Q: What does vdW-DF-C09 give for a neutral Al-on-As antisite (site 3 of 5) in In4Al4As5Sb3 (Cm) (32-atom cell, from the pure elements) (remark: doubtful: it includes the strain energy of another functional's geometry)?
A: The E_f is 1.71 eV.

Q: What does DFT (PBEsol) give for CaMnFeGe2 (I-4m2)?
A: The net magnetization is 0.69 μ_B/atom.

Q: What does HSE06 hybrid DFT give for Cs3ScF6 (Fm-3m)?
A: The calculated energy gap is 8.25 eV.

Q: What does DFT (PBEsol) give for Hg6Zn5CdSe4Te8 (Fmm2)?
A: The V/N is 29.6 Å³/atom.

Task: estimate the DFT (PBEsol) result for Pt4AgCu5 (P4/mmm).
Answer: enthalpy of formation -0.09 eV per atom

Q: What does r2SCAN meta-GGA give for a (110) film of Co5Pt4 (about 11 Å thick ({100} on the underlying cubic axes), with Ni for the outermost Co)?
A: The DOS near EF (about ±0.2 eV) is 0.972 states/eV per atom, the spin polarization around the Fermi energy is -68.43 % and the maximum site-projected spin moment is 2.110 Bohr magnetons.

Q: What does DFT (PBEsol) give for the (101) surface of Zr4NiAg (P4/mcc) (6.2 Å film)?
A: The surface energy per unit area is 1.75 J m-2.

Q: What does r2SCAN meta-GGA give for CaCu2O2 (I41/amd)?
A: The V/N is 13.1 Å³/atom.

Task: estimate the DFT (PBEsol) result for the (10-10) surface of Rb2PuCl6 (P-3m1) (6.3 Å film).
Answer: ionisation energy 5.06 eV

Q: What does r2SCAN meta-GGA give for Li(Ga) (5-fold site) in SrPtGa3 (C2/c) (1 out of 18)?
A: The substitutional energy is 0.76 eV.

Task: estimate the SCAN+rVV10 result for LaYAg2(110) surface (P4/mmm) (10.3-Å-thick slab) (remark: doubtful: it includes the strain energy of another functional's geometry).
Answer: surface energy per unit area 1.06 J m-2

Q: What does DFT-LDA give for Ba2AgO4(001) surface (I4/mmm) (12.9-Å-thick slab)?
A: The E_vac − EF is 3.52 eV.

Task: estimate the DFT (PBEsol) result for MoCo5 (P-62m).
Answer: calculated energy gap 0.00 eV

Task: estimate the r2SCAN meta-GGA result for neutral V(Ti) in HfTi4N4 (I4/m) (supercell size: 36 atoms, reference: pure elements).
Answer: E_f 3.25 eV

Task: estimate the HSE06 hybrid DFT result for cubic potassium germanium fluoride(110) surface (5.8-Å-thick slab).
Answer: calculated energy gap 8.59 eV

Q: What does r2SCAN meta-GGA give for Ag substituting for Al in Pt2CuAl (P4/mmm) (1 in 8)?
A: The DOS near EF (about ±0.4 eV) is 0.253 states/eV per atom.

Q: What does DFT (PBEsol) give for Au2InSn(100) surface (Pmmn) (8.5-Å-thick slab)?
A: The calculated energy gap is 0.00 eV.

Task: estimate the r2SCAN meta-GGA result for Te(P) (4-fold site) in Y2Ir4CuP3 (P-4m2) (1 out of 12).
Answer: lattice parameter a 4.038 Å, unit-cell parameter c 9.988 Å, ⟨d⟩ from the doped site to its 4 NNs 2.614 Å and relative change in volume per atom 1.753 %

Q: What does HSE06 hybrid DFT give for In3Al2P5(010) surface (Cm) (4.0-Å-thick slab)?
A: The calculated energy gap is 2.71 eV.
Measurements on In3Al2P5 (alloy, P63mc) find a band gap of 2.23 eV (nanostructure, 300 K, photoluminescence).

Task: estimate the MACE-MPA-0 (machine-learned potential) result for a two-dimensional structure of InGa2V3C3Ge3 (remark: doubtful: the cell and its end members may not have kept one structure).
Answer: E_mix (reference: InVCGe and GaVCGe sheets of the same type) -15.09 meV atom⁻¹

Q: What does PBEsol+DMFT give for the (010) surface of Ni5Al (Pmmn) (11.1 Å film)?
A: The largest lasting magnetic moment of any d shell in the paramagnetic regime is 0.414 Bohr magnetons, the largest instantaneous d-shell moment m_inst is 1.020 Bohr magnetons and the m*/m_band is 2.089.

Task: estimate the DFT (PBEsol) result for FeCo5(10-10) surface (P-62m) (7.4-Å-thick slab).
Answer: mean distance to the closest neighbouring atom 2.358 Å, vertical distance between the film's topmost and bottommost nuclei 5.989 Å and closest atom–atom distance 2.343 Å

Task: estimate the PET-MAD-S 1.6+D3(BJ) (machine-learned potential) result for Lu(Sn) in stannite Cu2HgSnTe4 (1 out of 4).
Answer: substitutional energy -1.99 eV

Task: estimate the AM05 result for In(Ge) (site 12 of 12) in SnGe12Si3 (Pm) (1 out of 24) (remark: doubtful: it includes the strain energy of another functional's geometry).
Answer: substitutional energy 0.80 eV